formula  space group  system  observed  functional  remark  average volume per atom [Å^3/atom]
manganese rhodium telluride MnRhTe  #216  -  -  MACE-MPA-0 (machine-learned potential)  -  19.4
Y2GeC  #166  -  -  DFT (LDA)  -  19.5
hafnium titanium silicide Hf2TiSi6  #21  -  -  DFT-PBEsol  -  15.2
Lu4N2O3  #12  -  -  DFT-r2SCAN  -  14.5
Cd3HgSSe2Te  #8  -  -  DFT-HSE06  -  29.6
CdGeP2 chalcopyrite  -  ε_biax = +0.5% in the (001) plane  unstrained CdGeP2 (I-42d): volume = 22.15 Å³/atom (diffraction)  SCAN+rVV10  -  22.3
lithium manganese antimonide LiMnSb  #129  -  -  DFT-PBEsol  not the ground state  20.8
intermetallic NbRh2Pd  #123  -  -  LAK  -  15.6
H6O2ICl  #160  -  -  r2SCAN+rVV10  -  13.3
zinc telluride ZnTe  #181  +1.5% uniaxial strain parallel to [0001]  unstrained ZnTe (F-43m): volume = 28.22 Å³/atom (diffraction)  DFT-PBEsol  -  25.2
Mo2Ru2CN  #6  -  -  vdW-DF2  -  12.8
sodium silver chloride NaAg4Cl5  #139  +1.5% uniaxial strain parallel to [001]  -  DFT-r2SCAN  -  21.5
SrMgCu2Zn2  P-3m1  -  -  HSE03  -  20.3
intermetallic Ni2CuAl  #47  -  -  DFT (LDA)  -  10.8
MgAg2GeSe4  #82  +0.8% uniaxial strain parallel to [100]  -  r2SCAN+D3(BJ)-ATM  -  25.5
tin germanide SnGe  #44  -  -  DFT-r2SCAN  -  28.8